First-principles data

## PtNi₂Si₆ [No. 164]
SevenNet-0 (machine-learned potential) results
shear modulus (Hill average): 13.84 GPa
Young's modulus (Hill average): 40.32 GPa
elastic constant C11: 169.1 GPa
elastic constant C12: 146.7 GPa
elastic constant C13: 149.4 GPa
elastic constant C33: 192.0 GPa

## HfMoCo₂Si₂ [No. 26], (001) in-plane biaxial strain of +1.5%, no out-of-plane cell relaxation
PBE results
density of states within about 0.4 eV of the Fermi level: 0.616 states/eV per atom
energy relative to the unstrained cell: 8.734 meV/atom
mean in-plane stress, positive in tension: 6.830 GPa

## InS, two-dimensional crystal
PBEsol results
electron affinity: 4.7 eV

## ordered Ta₀.₅Nb₀.₅O₂ [No. 47], +0.5% strain applied along the [010] axis
r2SCAN results
volume: 12 Å³/atom

## Mg₃CdZn₂Te₆ [No. 156]
MACE-MPA-0+D3(BJ) (machine-learned potential) results
volume: 32 Å³/atom

## ordered Mo₀.₂₅W₀.₇₅S₂ [No. 44], (010) in-plane biaxial strain of -3%, no out-of-plane cell relaxation
GFN1-xTB (tight binding) results
remark: doubtful
electron effective mass: 0.84 m_e

## MnCoNi2 [Pmmm], +1.5% uniaxial strain along [010]
PET-OMat-S (machine-learned potential) results
volume: 11 Å³/atom

## β-PbF₂
HSE06@PBE results
calculated smallest direct gap: 5.826 eV
measured: band gap = 5.84 eV (298 K, reflectance)

## ordered AlP₀.₅Sb₀.₅ [No. 160]
PBEsol results
density: 3.484 g/cm³
mean distance to the nearest neighbour: 2.450 Å
lattice constant a: 4.106 Å
lattice constant c: 20.25 Å
mean distance from the Al site to its 4 nearest neighbours: 2.524 Å

## HfZrTiN₃ [No. 156], under biaxial strain of +3% in the (0001) plane
PBE results
remark: doubtful: the k-mesh, or the interpolation on it, may be too coarse
density of states within about 0.2 eV of the Fermi level: 0.356 states/eV per atom

## GeS, two-dimensional crystal
PBE results
electron affinity: 3.3 eV

## calcite-type CrBO₃
LDA results
remark: without LO-TO splitting
highest zone-center phonon: 1264 cm-1

## Au₂InSn [No. 123]
PET-OMat-S (machine-learned potential) results
remark: doubtful: it relaxed to a cell whose proportions differ from the given one's by over 8%
elastic constant C11: 68.35 GPa
elastic constant C12: 68.42 GPa
elastic constant C13: 65.53 GPa
elastic constant C33: 74.24 GPa
elastic constant C44: 1.73 GPa

## KNaAl₂Te₄ [No. 97]
vdW-DF-cx results
elastic constant C33: 72.50 GPa
elastic constant C44: 15.51 GPa
Poisson's ratio (Hill average): 0.248
longitudinal speed of sound in a polycrystal: 3.224 km/s
transverse speed of sound in a polycrystal: 1.866 km/s
elastic Debye temperature: 197.6 K

## cubic BaFeO₃, under biaxial strain of -0.5% in the (001) plane
PBEsol results
volume: 12 Å³/atom
measured: unstrained BaFeO3 (R3m): volume = 13.08 Å³/atom (293 K, diffraction)

## GaN [No. 166]
PBE results
calculated smallest direct gap: 1.218 eV
measured: GaN (hexagonal, P63mc): band gap = 3.44 eV (298 K)